{"compound": "ordered Mg0.25Cd0.5Zn0.25O", "space_group": "No. 6", "system": "biaxial ε_∥ = +1.6%, (100) plane", "method": "revTPSS", "electron band mass [m0]": 0.14}
{"compound": "ordered Ge1.5Si1.5N4", "space_group": "No. 174", "method": "DFT (PBEsol)", "lowest ω_opt(Γ) (< 0 if imaginary) [cm⁻¹]": 135.9, "average ε_∞": 4.725}
{"compound": "Cs2PbSe3", "space_group": "No. 12", "system": "at 1.5 GPa", "method": "WC", "computed minimum vertical band gap [eV]": 0.411}
{"compound": "MgNiFe4O8", "space_group": "R3m", "method": "DFT (PBEsol)", "remark": "doubtful: the cells may be in different spin or electronic states, so their differences needn't come from the stated change", "average volume per atom [Å³ per atom]": 10}
{"compound": "NbWTe4", "space_group": "No. 187", "method": "optB86b-vdW", "near-Fermi-level density of states (DOS, window half-width ≈ 0.2 eV) [states/eV per atom]": 0.593}
{"compound": "ordered Cd0.5Zn0.5Se", "space_group": "No. 156", "system": "biaxial ε_∥ = -0.5%, (0001) plane", "method": "DFT (PBE)", "total energy per atom referenced to zero strain [meV atom⁻¹]": 0.444, "mean in-plane stress σ_∥ (positive = tensile) [GPa]": -0.457}
{"compound": "ordered In0.625Ga0.375Te", "space_group": "No. 156", "method": "r2SCAN meta-GGA", "remark": "doubtful: it includes the strain energy of another functional's geometry", "formation energy [eV/atom]": -0.4}
{"compound": "CdMnSeTe", "space_group": "No. 160", "system": "spins antiparallel between neighbouring (10-10) planes", "method": "DFT (PBE)", "remark": "doubtful: it includes the strain energy of another functional's geometry", "energy difference ΔE with respect to the ferromagnetically initialised state [meV per Mn atom]": -38.10}
{"compound": "PdCo3", "space_group": "No. 166", "system": "biaxial ε_∥ = -2.25%, (0001) plane", "method": "DFT (PBE)", "average volume per atom [Å³ per atom]": 12}
{"compound": "ordered GaSe0.5S0.5", "space_group": "No. 187", "method": "PBE+D3(BJ)", "lattice parameter a [Å]": 3.696, "lattice constant c [Å]": 15.67, "density [g/cc]": 4.486, "average nearest-neighbour interatomic distance [Å]": 2.417}
{"compound": "CdAlGaS4", "space_group": "I-4", "system": "-1% biaxial strain in the (110) plane", "method": "DFT (PBEsol)", "electron band mass [m0]": 0.24}
{"compound": "Ba2LaRuO6", "space_group": "No. 148", "method": "RPBE", "remark": "not the ground state", "formation energy [eV/atom]": -2.4}
{"compound": "3C-SiC", "method": "non-SCC DFTB (tight binding)", "ΔE (vs. R3m phase) [meV atom⁻¹]": -5.69}
{"compound": "half-Heusler ZrPtSn", "method": "PET-OMat-S (machine-learned potential)", "average volume per atom [Å³ per atom]": 22}
{"compound": "Nb3ZrCN3", "space_group": "No. 6", "system": "biaxial ε_∥ = +1.2%, (001) plane", "method": "CHGNet 0.3.0 (machine-learned potential)", "total energy per atom referenced to zero strain [meV atom⁻¹]": 3.375, "mean in-plane stress σ_∥ (positive = tensile) [GPa]": 3.950}
{"compound": "GaAlAsSb", "space_group": "R3m", "method": "DFT (PBE)", "lowest ω_opt(Γ) (< 0 if imaginary) [cm⁻¹]": 55.85}
{"compound": "H2Zn2SiO5", "space_group": "Imm2", "method": "r2SCAN meta-GGA", "average volume per atom [Å³ per atom]": 12, "experiment": "volume = 11.53 Å³/atom (diffraction)"}
{"compound": "Hf3NbN4", "space_group": "No. 166", "method": "DFT (PBE)", "formation energy [eV/atom]": -1.6}
{"compound": "Na4MgAu", "space_group": "I422", "system": "+1.5% biaxial strain in the (110) plane", "method": "MACE-MPA-0 (machine-learned potential)", "average volume per atom [Å³ per atom]": 30}
{"compound": "Pb2HfNbO6", "space_group": "No. 123", "system": "under uniaxial strain of -0.5% in the [001] direction", "method": "DFT (PBEsol)", "average volume per atom [Å³ per atom]": 14}
{"compound": "Cs2Cu3VF12", "space_group": "C2/m", "method": "r2SCAN meta-GGA", "maximum spin magnetic moment on a single atom [μ_B]": 0.980}
{"compound": "CsCrCl3", "space_group": "No. 194", "system": "keeping the CsCuCl3 lattice", "method": "DFT (PBEsol)", "average nearest-neighbour interatomic distance [Å]": 2.669, "average of the 6 shortest interatomic distances from the Cr site [Å]": 2.452}
{"compound": "ScInN2", "space_group": "P3m1", "method": "PET-OMAD-S (machine-learned potential)", "C44 [GPa]": 43.89, "Poisson's ratio (Voigt–Reuss–Hill average)": 0.349, "longitudinal acoustic velocity (polycrystalline average) [km s⁻¹]": 6.185, "v_t (polycrystal) [km s⁻¹]": 2.979, "Debye temperature derived from elastic moduli [K]": 406.4}
{"compound": "alpha-cristobalite GeO2", "method": "SevenNet-l3i5+D3(BJ) (machine-learned potential)", "average volume per atom [Å³ per atom]": 15, "experiment": "GeO2 (P42/mnm): volume = 9.22 Å³/atom (diffraction)"}